Bi3 Cu1 (Pmna); r2SCAN+rVV10; formation energy 0.06 eV/atom
Cu2 Ni3 W1 (Pmc21); r2SCAN; formation energy -0.02 eV/atom
Mo1 N4 Sc2 (Pnma); r2SCAN; formation energy -1.39 eV/atom
Cr1 In1 S5 Zn2 (I4122); r2SCAN+rVV10; formation energy -0.86 eV/atom
Mo2 Ni1 O6 (Pbcn); HSE06; formation energy -1.80 eV/atom
Ba3CaGeN4 (P21/c); r2SCAN; formation energy -0.71 eV/atom
Ca1 In6 Na8 S16 Ti1 (P2/m); HSE06; formation energy -1.14 eV/atom
Cs1 Fe1 O2 (Pna21); r2SCAN+U; formation energy -1.69 eV/atom
Nb2V4InSn (Pmmn); r2SCAN; formation energy -0.15 eV/atom
Ag1 C1 Mo6 (Cm); r2SCAN; formation energy 0.00 eV/atom
Mn1 Te2 Ti1 (Pmna); r2SCAN+rVV10; formation energy -0.62 eV/atom
Ga3ZrO6 (P21/c); r2SCAN; formation energy -2.48 eV/atom
Bi2 Ge2 Se3 Te2 (P-3m1); vdW-DF3-opt2; formation energy -0.25 eV/atom
In1 Si2 Sr1 Ti1 (P21/m); r2SCAN; formation energy -0.56 eV/atom
Ge1 O2 Zr2 (I4/mmm); r2SCAN; formation energy -2.40 eV/atom
Si4 Ti5 (P41212); r2SCAN; formation energy -0.82 eV/atom; vs measured: formation enthalpy -707 kJ/mol (direct reaction calorimetry)